Calculated properties

formula, symmetry, system, experiment, method, theoretical band gap [eV]
beta-Sn3N4, P63/m, -, "Sn3N4 (Fd-3m): band gap 1.6 eV (powder, soft X-ray absorption and emission spectroscopy)", HSE06@PBE, 1.30
rhombohedral ordered Ti₀.₅Hf₀.₅C, "R3m, rhombohedral", -, -, PW91, 0.36
orthorhombic FeB, "Pnma, orthorhombic", -, "band gap 0 eV (a metal, no gap)", RPBE, 0.00
monoclinic Sc₂GeSiO₇, "Cm, monoclinic", +1.6% biaxial strain in the (001) plane, -, r2SCAN+rVV10, 4.97
cubic SrTiO3, Pm-3m, at 5 GPa, "SrTiO3 (perovskite, Pm-3m) at ambient pressure: band gap 3.25 eV (indirect)", HSE06 hybrid DFT, 3.42
monoclinic ordered La₄N₂Te₁.₅Se₁.₅, "Pm, monoclinic", -, -, DFT (PBEsol), 0.67
trigonal ScGaP₂, "P3m1, trigonal", -, -, HSE06 hybrid DFT, 1.65
TiSiO4, Cmmm, -0.75% biaxial strain in the (001) plane, -, DFT-LDA, 1.03
BiSb₅Te₉, -, "nanosheet, +1% uniaxial strain in its plane, at right angles to a shortest lattice vector", -, HSE06@PBE, 1.02
ringwoodite (Mg₂SiO₄), -, -, "Mg2SiO4 (forsterite, Pnma): band gap 8.4 eV (single crystal)", HSE06@PBE, 6.94
MoO₂, -, nanosheet, -, HSE06 hybrid DFT, 1.58
tetragonal Sr₂TiNbO₆, "P4/mmm, tetragonal", +4.5% shear strain between [110] and [001], -, DFT (PBE), 0.00